First-principles data

At the r2SCAN+rVV10 level, SnTaSe4 in #12 shows an atomic volume of 25.0 Å^3/atom.

According to DFT (r2SCAN), a disordered solid solution of InV0.25P0.75O4 in #63 has an atomic volume of 12.5 Å^3/atom.

Measurements on CdCN2 (R-3m) find a volume of 13.10 Å³/atom (diffraction). At the DFT (r2SCAN) level, CdCN2 (cadmium carbodiimide) in #166 shows an atomic volume of 13.2 Å^3/atom.

According to DFT (r2SCAN), a disordered solid solution of MgSi(P0.1165As0.8835)2 in #122 has an atomic volume of 23.1 Å^3/atom.

As measured, Mg2Mo3O8 (P63mc) has a volume of 10.93 Å³/atom (293 K, diffraction). At the r2SCAN+U level, majindeite (Mg2Mo3O8) shows an atomic volume of 11.0 Å^3/atom.

According to r2SCAN+rVV10, Ge5Te4S in Imm2 has an atomic volume of 25.8 Å^3/atom.

According to DFT (r2SCAN), Ba10Cu5O17 in P-1 has an atomic volume of 16.3 Å^3/atom.

According to r2SCAN+rVV10, Ca2YRh in #38 has an atomic volume of 31.1 Å^3/atom.

According to DFT (r2SCAN), a disordered solid solution of Ti2GaC0.5N0.5 in #194 has an atomic volume of 13.2 Å^3/atom.

According to r2SCAN+rVV10, PdRhSe4 in #10 has an atomic volume of 19.7 Å^3/atom.

At the DFT (r2SCAN) level, a disordered solid solution of Co2FeAl0.25Si0.75 in #225 shows an atomic volume of 11.1 Å^3/atom.

At the DFT (r2SCAN) level, a disordered solid solution of MgTi0.375Ge0.625O3 in #148 shows an atomic volume of 9.9 Å^3/atom.